First-principles data

[HSE] trigonal BaFeCoO6 in P312, #149, pressure: 1.5 GPa: volume per atom = 13 Å3/atom
[HSE] rhombohedral Hg2Mg5S4Se3 in R3m, #160: volume per atom = 25 Å3/atom
[HSE] orthorhombic HgScAu in Cmcm, #63: volume per atom = 20 Å3/atom
[r²SCAN] tetragonal Ti6CoPt in I4/mmm, #139, -2% biaxial strain parallel to (001): volume per atom = 15 Å3/atom
[r2SCAN+D3(BJ)] trigonal MgZn2O3 in P3m1, #156: volume per atom = 12 Å3/atom
[r2SCAN+rVV10] monoclinic NbPt3S8 in C2/m, #12: volume per atom = 19 Å3/atom
[rVV10] monoclinic HfZrTi2S4Se4 in C2/m, #12, pressure: 4 GPa: volume per atom = 21 Å3/atom
[HSE06+D3] orthorhombic CO2 in Pbcn, #60, pressure: 1.5 GPa: volume per atom = 13 Å3/atom [lab value: CO2 (Pa-3) at ambient pressure: volume 14.82 Å³/atom (150 K, diffraction)]
[GGA-PBEsol] rock-salt HfN in Fm-3m, +1.2% uniaxial strain along [111]: volume per atom = 11 Å3/atom [lab value: unstrained HfN (Fm-3m): volume 11.53 Å³/atom (diffraction)]
[r²SCAN] triclinic ZnTl3AsSe4 in P1, #1, -1% biaxial strain parallel to (001): volume per atom = 29 Å3/atom
[GGA-PBEsol] SiO2 in Cc, +1.5% biaxial strain in the (001) plane: volume per atom = 16 Å3/atom [lab value: unstrained SiO2 (Cc): volume 14.65 Å³/atom (diffraction)]
[DFT-LDA] trigonal ScGaN2 in P3m1, #156: volume per atom = 13 Å3/atom